How well do first-principles methods describe RbPb (I41/acd)?

Volume. Calculations give 42.55 Å³/atom with r2SCAN+rVV10 and 44.25 Å³/atom with r2SCAN. In the lab it is 42.93 Å³/atom (295 K, diffraction).